C6H4Cl5NSTe2 (P-1): theory against experiment

Volume: lab: 18.16 Å³/atom (296 K, diffraction) | calculated: r2SCAN+rVV10 17.55 Å³/atom